Simulation summary

| compound | symmetry | system | theory | remark | result | lab value |
|---|---|---|---|---|---|---|
| HfBa2O4 | I4/mmm, No. 139 | +1% isotropic strain within the (110) plane | DFT (PBEsol) | - | a-axis lattice constant 4.142 Å; lattice constant c 13.46 Å; mass density 7.437 g/cc; avg. NN distance rNN 2.245 Å; d_min(O–first shell) 2.071 Å; longest center-to-vertex distance in the O coordination polyhedron 2.100 Å | - |
| CsGdSeS | P2/m | - | r²SCAN0 | - | mean atomic volume 32 Å3/atom | - |
| Ag2GeS3 | Cmc21, No. 36 | (100)-plane biaxial strain: +2.4%, cell clamped out of plane | r2SCAN meta-GGA | - | electron band mass 0.16 m_e | - |
| Co8Ru4W2AlNb | I4mm, No. 107 | - | SevenNet-l3i5 (machine-learned potential) | - | C44 107.0 GPa; VRH Poisson's ratio 0.382; isotropic aggregate VP 5.325 km s⁻¹; transverse elastic wave velocity in the polycrystal 2.330 km s⁻¹; Debye temperature from elastic constants 335.8 K | - |
| FeGe2 | I4/mcm | +4.5% shear strain between [110] and [001] | DFT (PBEsol) | - | total magnetic moment per atom 0.4 μ_B/atom | - |
| AlMnLa2O6 | R-3, No. 148 | - | DFT (PBEsol) | - | mean atomic volume 11 Å3/atom | - |
| WInOCl4 | C2/m | - | r²SCAN+rVV10 | - | mass density 4.825 g/cc; avg. NN distance rNN 2.339 Å; a-axis lattice constant 11.94 Å; b lattice parameter 3.781 Å; lattice constant c 7.364 Å; lattice angle β of the conventional cell 109.0 degrees | - |
| Sc2SO5 | P1, No. 1 | under 5 GPa pressure | r2SCAN meta-GGA | - | calculated lowest direct bandgap 4.337 eV | - |
| N3Br | Cmc21, No. 36 | under 4 GPa pressure | HSE06+D3 | - | electron band mass 1.23 m_e | - |
| Ni2Nb | Immm, No. 71 | applied [001]–[100] shear of +1.2% | r2SCAN meta-GGA | - | avg. NN distance rNN 2.562 Å; d_min(Ni–first shell) 2.549 Å; longest center-to-vertex distance in the Ni coordination polyhedron 2.755 Å | - |
| AgFe2SbTe4 | Ama2 | - | DFT-LDA | not the ground state | total magnetic moment per atom 0.8 μ_B/atom | - |
| V2Ti3N4 | C2/m, No. 12 | - | DFT (PBEsol) | - | electronic density of states near the Fermi level (within about 0.2 eV) 0.320 states/eV per atom; G_VRH 163.1 GPa; Young's modulus E in the Hill approximation 403.3 GPa; VRH Poisson's ratio 0.236; isotropic aggregate VP 9.124 km s⁻¹; transverse elastic wave velocity in the polycrystal 5.360 km s⁻¹ | - |
| ScIn2S4 | R-3m | - | r²SCAN+D3(BJ) | - | electronic density of states near the Fermi level (within about 0.2 eV) 0.455 states/eV per atom | - |
| SnCaO3 | R-3, No. 148 | (0001)-plane biaxial strain: -4.5%, cell clamped out of plane | TASK | - | electron band mass 0.49 m_e | - |
| ZnHg2CdS4 | C2, No. 5 | - | r2SCAN meta-GGA | - | mean atomic volume 24 Å3/atom | - |
| Sc4GeTe3 | Pm-3m, No. 221 | - | GAM | - | electronic density of states near the Fermi level (within about 0.2 eV) 0.507 states/eV per atom; G_VRH 27.74 GPa; Young's modulus E in the Hill approximation 71.68 GPa; C11 133.6 GPa; C12 19.42 GPa; C44 16.32 GPa | - |
| In3AlP3As | P3m1 | - | HSE06 hybrid DFT | - | mean atomic volume 25 Å3/atom | - |
| BaCaTi2O6 | Pmm2 | -1.2% biaxial strain in the (100) plane | PBEsol+U | - | calculated bandgap energy 2.5 eV | - |
| NiCa2N2 | I4/mmm, No. 139 | applied [001]–[110] shear of +3.6% | HSE06 hybrid DFT | - | maximum spin magnetic moment on a single atom 1.248 Bohr magnetons; elastic strain energy 2.264 meV atom⁻¹; shear stress τ 1.303 GPa | - |
| YLuAu6 | Pmm2 | - | r2SCAN meta-GGA | - | electronic density of states near the Fermi level (within about 0.2 eV) 0.316 states/eV per atom | - |
| Al6MnLa | P4/mmm, No. 123 | - | HSE06 hybrid DFT | doubtful | bulk elastic modulus 71 GPa | - |
| KLaHf2O6 | P4/mmm | on the lattice of KLaTi2O6 | DFT (PBEsol) | - | calculated bandgap energy 3.5 eV | - |
| NiCo2W | P4/mmm, No. 123 | - | r2SCAN meta-GGA | - | mean atomic volume 11 Å3/atom | - |
| CoIrFe4Ge2 | P-4m2, No. 115 | - | OFR2 | - | total magnetic moment per atom 1.3 μ_B/atom | - |
| CdGeP2 chalcopyrite | - | +4.5% isotropic strain within the (001) plane | HSE06 hybrid DFT | - | a-axis lattice constant 6.021 Å; lattice constant c 10.25 Å; mass density 4.416 g/cc; avg. NN distance rNN 2.422 Å; d_min(Cd–first shell) 2.630 Å; longest center-to-vertex distance in the Cd coordination polyhedron 2.630 Å | unstrained CdGeP2 (I-42d): a = 5.741, c = 10.775 Å; unstrained CdGeP2 (chalcopyrite, I-42d): density = 4.48 g/cm³ |
| α-CO | - | under 1 GPa pressure | DD-RSH-CAM | - | calculated lowest direct bandgap 12.16 eV | - |
| Ti8Fe6IrPt | I4/mmm | - | PET-OMat-S (machine-learned potential) | - | frequency of the lowest Γ-point optical mode (negative values denote imaginary frequencies) 60.18 cm-1 | - |
| Rh2Ni3 | I4/mmm | - | PBEsol+DMFT | - | largest persistent d-electron local moment in the paramagnet 0.265 Bohr magnetons; maximum short-time (τ = 0) d-shell moment 1.262 Bohr magnetons; quasi-particle mass in units of the bare band mass 1.671 | - |
| PtTaGe | P21/m, No. 11 | - | r2SCAN meta-GGA | - | Debye temperature from elastic constants 292.5 K | - |
| InAlAu2O4 | R-3m, No. 166 | - | DFT (PBEsol) | - | electronic density of states near the Fermi level (within about 0.2 eV) 0.113 states/eV per atom; G_VRH 46.37 GPa; Young's modulus E in the Hill approximation 126.7 GPa; C11 205.7 GPa; C12 96.16 GPa; C13 119.8 GPa | - |
| SnHf2GeO8 | Cmmm, No. 65 | - | SG4 | - | mean atomic volume 12 Å3/atom | - |
| MnN | I4/mmm, No. 139 | (001)-plane biaxial strain: +2%, cell clamped out of plane | PET-OMat-S (machine-learned potential) | - | elastic strain energy 5.002 meV atom⁻¹; direction-averaged in-plane stress σip (positive for tension) 3.723 GPa | - |